DFT results

Compound	Space group	Functional	Formation energy [eV/atom]	observed
Tl2NiPdF6	No. 123	r²SCAN+U	-1.92	-
Ra2PbPoO6	No. 12	DFT-HSE06	-1.66	-
ThTaN3	No. 62	r²SCAN+rVV10	-1.78	-
tetragonal V2O(PO4)	-	DFT-PBE	-2.15	-
Os3Be2Si4	No. 70	DFT-r2SCAN	-0.28	-
Rb2PtC2	P-3m1	DFT-r2SCAN	-0.16	-
Ba2ScOsO6	No. 63	DFT-r2SCAN	-2.75	-
VIrGe	No. 216	DFT-r2SCAN	-0.56	-
RhPb	No. 221	DFT-r2SCAN	0.09	RhPb (P6/mmm): formation enthalpy -33 kJ/mol (high-temperature direct synthesis calorimetry)
MoNi3	Pmmn	DFT-r2SCAN	-0.05	-
Ba2PbHfO6	No. 127	DFT-HSE06	-2.57	-
Fe3Cl8	No. 152	r²SCAN+U+rVV10	-1.07	-